Calculated properties

the (11-20) RbLaS2 surface [#166] (4.3 Å slab) was studied in hybrid DFT (HSE06), where its conduction band minimum below the vacuum level equals 1.58 eV.

Within HISS, the (001) surface of NaLiZnSe2 [C2/m] (7.9 Å film) is found to have a conduction band minimum below the vacuum level of 2.25 eV.

the (100) MnAuO3 surface [#11] (4.4 Å slab) was studied in hybrid DFT (HSE06) (remark: not the ground state), where its conduction band minimum below the vacuum level equals 4.87 eV.

The (11-20) surface of Zn4S3Te [R3m] (3.9 Å film) was studied in hybrid DFT (HSE06), where its conduction band minimum below the vacuum level equals 2.79 eV.

Within DFT (PBEsol), the (001) RbO4I surface [#88] (12.9 Å slab) is found to have a conduction band minimum below the vacuum level of 5.17 eV.

A sheet of β-As2Te3 (thickness of 3 layers) was studied in r²SCAN+D3(BJ), where its conduction band minimum below the vacuum level equals 4.36 eV.

Within TASK, a sheet of RhTeCl [#12] (thickness 1 layer) is found to have a conduction band minimum below the vacuum level of 3.97 eV.

Within DFT (LDA), the (001) CaBi2O4 surface [#12] (12.2 Å slab) is found to have a conduction band minimum below the vacuum level of 3.83 eV.

The (100) surface of ZrSe2 [Pca21] (13.3 Å film) was studied in HSE06@PBE, where its conduction band minimum below the vacuum level equals 2.82 eV. When ZrSe2 (P-3m1) is measured, the electron affinity is 5.02 eV ((001) face, photoemission threshold minus known band gap).

Within HISS+SOC, the (11-20) surface of NaAg2TlSe2 [P-3m1] (8.9 Å film) is found to have a conduction band minimum below the vacuum level of 3.46 eV.

A sheet of ZrSnS2Se2 [#12] (thickness of 3 layers) was studied in r²SCAN+D3(BJ), where its conduction band minimum below the vacuum level equals 6.21 eV.

Within hybrid DFT (HSE06), a (10-10) film of NaSrBi (approximately 7 Å thick, indexed in the ordered unit cell, with Ca on the outermost Sr sites) is found to have a conduction band minimum below the vacuum level of 3.09 eV.

Within r²SCAN+rVV10, the (110) CaBiO2I surface [#63] (10.5 Å slab) is found to have a conduction band minimum below the vacuum level of 1.95 eV.

Within DFT (LDA), the (100) surface of Rb2MnHgCl6 [Fm-3m] (14.4 Å film) (remark: not the ground state) is found to have a conduction band minimum below the vacuum level of 5.16 eV.

the (11-20) CsRbLa2O4 surface [#187] (7.4 Å slab) was studied in DFT (LDA), where its conduction band minimum below the vacuum level equals 1.18 eV.

Within HSE12, the (100) InAl2Sb3 surface [#5] (6.7 Å slab) is found to have a conduction band minimum below the vacuum level of 4.46 eV.